DFT results

Q: What does HSE06 give for tetragonal BeO (beryllium oxide) (space group I4/m)?
A: The calculated band-gap energy is 8.35 eV.
Experimentally, BeO (P63mc) has a band gap of 10.4 eV.

Task: estimate the WC result for Cu3Au-type Ni3In.
Answer: magnetic moment per atom 0.16 μB per atom

Task: estimate the PBEsol result for cubic SrPbAlNbO6 (space group F-43m) (remark: doubtful: the cell and its end members may not have kept one structure).
Answer: formation energy referenced to the Fm-3m phases of Sr2AlNbO6 and Pb2AlNbO6 -0.592 meV per atom

Q: What does r²SCAN give for ZrV2B6 (space group P6/mmm)?
A: The calculated density is 5.486 g/cm3, the mean NN distance is 1.924 Å, the lattice parameter a is 5.282 Å, the cell length c is 3.232 Å and the mean Zr-site bond distance (CN = 12) is 2.416 Å.

Q: What does PET-OMAD-S (machine-learned potential) give for tetragonal RbLiWO4 (rubidium lithium tungsten oxide) (space group I-4) (-2.4% uniaxial strain along [001])?
A: The softest optical mode frequency at q = 0 (negative if unstable) is 74.88 cm-1.

Q: What does mTASK give for Zr2N2S (space group P-3m1) (-2.4% uniaxial strain along [0001])?
A: The calculated band-gap energy is 1.43 eV.
Experimentally, Zr2N2S (P63/mmc) has an optical gap of 2.9 eV (film, nanostructure, 99 nm, ellipsometry).

Task: estimate the MACE-MPA-0 (machine-learned potential) result for tetragonal Y-Rh-Zn compound Y3RhZn2 (space group P4/mmm).
Answer: GH 32.47 GPa, VRH Young's modulus 84.21 GPa, elastic stiffness c11 112.0 GPa, elastic stiffness c12 55.50 GPa, elastic stiffness c13 49.88 GPa and elastic stiffness c33 91.13 GPa

Q: What does PBEsol give for monoclinic Ba2YZrO6 (barium yttrium zirconium oxide) (space group C2/m) (+1.2% biaxial strain in the (001) plane)?
A: The electronic DOS in a window of about ±0.2 eV centered on the Fermi energy is 1.067 states/eV per atom, the energy difference ΔE with respect to the unstrained lattice is 2.515 meV per atom and the avg. in-plane stress (+ = tension) is 2.171 GPa.

Task: estimate the TM result for orthorhombic Rb2AuCl (rubidium gold chloride) (space group Cmcm) (-1.2% uniaxial strain along [010]).
Answer: V/N 35.2 A^3/atom

Task: estimate the HSE06 result for Li4Ba2Ca2Sb3As (space group Cm).
Answer: calculated density 4.250 g/cm3, mean NN distance 2.935 Å, lattice parameter a 18.36 Å, b lattice parameter 4.754 Å, cell length c 8.239 Å and β angle of the conventional unit cell 116.6 deg

Task: estimate the PET-MAD-S 1.6+D3(BJ) (machine-learned potential) result for tetragonal LaLuV2O8 (lanthanum lutetium vanadium oxide) (space group I-4m2).
Answer: bulk elastic modulus 120 GPa

Q: What does HSE06+D3(BJ) give for Zr2TiTe6 (space group P-3m1)?
A: The formation energy per atom is -0.97 eV per atom.

Q: What does HSE06 give for Cd2Sn2SSe2Te (space group Pmm2)?
A: The formation energy per atom is -0.42 eV per atom.

Q: What does LDA give for orthorhombic Zn3TeS2 (space group I212121) (+2% biaxial strain in the (001) plane)?
A: The V/N is 19.8 A^3/atom.

Q: What does PET-MAD-S 1.6 (machine-learned potential) give for orthorhombic Au2MgSiS4 (space group Pmn21)?
A: The softest optical mode frequency at q = 0 (negative if unstable) is 33.48 cm-1.

Q: What does rev-vdW-DF2 give for rhombohedral Mg2SCl2 (space group R-3m)?
A: The elastic stiffness c33 is 34.27 GPa, the elastic stiffness c44 is 8.30 GPa and the Poisson's ratio (Voigt–Reuss–Hill average) is 0.250.

Task: estimate the HSE06 result for C15 LaPt2 (space group Fd-3m).
Answer: electronic DOS in a window of about ±0.2 eV centered on the Fermi energy 0.266 states/eV per atom

Q: What does r²SCAN give for orthorhombic RbK3Br4F4 (space group Amm2)?
A: The average high-frequency dielectric constant is 2.679 and the static refractive index n(0) averaged over directions is 1.637.

Task: estimate the PBEsol result for monoclinic Pb5GeTe6 (space group C2/m).
Answer: formation energy per atom -0.31 eV per atom

Task: estimate the EAM (force field) result for cubic Ta-Cu-Co compound TaCuCo4 (space group F-43m).
Answer: V/N 12.4 A^3/atom

Task: estimate the PBEsol result for tetragonal BaAgGe3 (barium silver germanide) (space group I4mm).
Answer: V/N 22.2 A^3/atom

Task: estimate the r²SCAN result for orthorhombic Ta2NbAsN2 (space group Amm2).
Answer: formation energy per atom -0.89 eV per atom

Task: estimate the PBEsol result for tetragonal Rh-Fe compound Rh2Fe3 (space group I4/mmm).
Answer: softest optical mode frequency at q = 0 (negative if unstable) 127.5 cm-1

Task: estimate the r2SCAN+rVV10 result for trigonal MgLuNi2P2 (magnesium lutetium nickel phosphide) (space group P-3m1).
Answer: calculated band-gap energy 0.00 eV